First-principles data

Pd3Rh in #221 by r²SCAN => lowest zone-center optical phonon frequency (negative if imaginary) 157.7 1/cm, e-ph coupling constant 0.375, electron mean free path at 300 K 6.659 nm
half-Heusler TiIrSb by DSH => computed direct gap E_g,dir 2.464 eV [expt.: smallest direct gap 2.4 eV (powder, diffuse reflectance)]
V2Ag3Zn in #123 by PET-OMAD-S (machine-learned potential) (remark: not the ground state; without LO-TO splitting) => ω_max(Γ) 240 1/cm
ZrRh2 in P63/mmc by N12 => computed bandgap 0.00 eV
Ag2SiS3 in #9, -1% [010] uniaxial strain by MS0 => computed direct gap E_g,dir 1.879 eV
ordered Sr0.5Ca0.5O in #123, using the CaCdO2 cell parameters by r²SCAN => computed bandgap 3.48 eV
AlNbO4 in #65 by GW (G0W0 from PBEsol) => computed direct gap E_g,dir 3.184 eV
AuCrS2 in #166, +1% (10-10) biaxial strain by r²SCAN => cell volume per atom 19.5 A^3/atom [expt.: unstrained AuCrS2 (R3m): volume 18.78 Å³/atom (diffraction)]
Li3TaO4 in #121, using the Li3VO4 cell parameters by PBEsol (remark: without LO-TO splitting) => ω_max(Γ) 842 1/cm
Li2H4O2BrI in #25, -0.5% [001] uniaxial strain by PBEsol => computed direct gap E_g,dir 3.924 eV
Hf2PdCu2 in #139 by PBEsol (remark: without LO-TO splitting) => ω_max(Γ) 184 1/cm
Pb2Ge3S2Se3 in #160, under 0.5 GPa by HSE06 => computed direct gap E_g,dir 0.656 eV
Ag3NO3S in R3c by HSE06 => cell volume per atom 15.0 A^3/atom [expt.: Ag3NO3S (P213): volume 15.58 Å³/atom (diffraction)]
BaPt2Ni in #166, using the BaIr2Ni cell parameters by PBEsol => electronic DOS in a window of about ±0.2 eV centered on the Fermi energy 0.782 states/eV per atom, average v_F 4.424 10⁵ m/s, directionally averaged bare plasma frequency 5.026 eV, unscreened plasma energy in the basal plane 6.033 eV, c-axis unscreened plasma energy 1.725 eV, directionally averaged resistivity–mean free path product 10.72 10⁻¹⁶ Ω m²
BaIn2O4 in #227 by LDA (remark: doubtful: it includes the strain energy of another functional's geometry) => heat of formation -2.22 eV/atom
Ir2SOCl2 in #6 by LDA => cell volume per atom 16.5 A^3/atom
Cu6GaGe in #187, using the Cu6SnGe cell parameters by PBEsol => resistivity ρ at 300 K 9.3 μΩ cm
ordered Zr2.5Ti0.5Sn in #139, strained +4.5% in shear between [001] and [110] by HSE06 (remark: without LO-TO splitting) => ω_max(Γ) 206 1/cm
V2ZnN in #194 by HSE06 (remark: doubtful: it includes the strain energy of another functional's geometry) => heat of formation -0.71 eV/atom
Au4Al2Sn3BiSb2 in #121 by PBEsol => lowest zone-center optical phonon frequency (negative if imaginary) 39.67 1/cm
Sc2NiP in #38 by HSE06 => computed bandgap 0.00 eV
NbW2S4Te2 in #8, under 4.5 GPa by optB88-vdW => cell volume per atom 19.9 A^3/atom
ZrZnCuIn in #216 by HSE06 => electronic DOS in a window of about ±0.2 eV centered on the Fermi energy 0.301 states/eV per atom, average v_F 5.870 10⁵ m/s, G_H 39.54 GPa, Young's modulus (Voigt–Reuss–Hill average) 105.7 GPa, elastic constant C11 142.8 GPa, elastic constant C12 89.72 GPa
In4As2NP in Cm, +2% uniaxial strain along [001] by PBEsol => E_strain 2.074 meV atom⁻¹, uniaxial stress σ (positive in tension) 1.404 GPa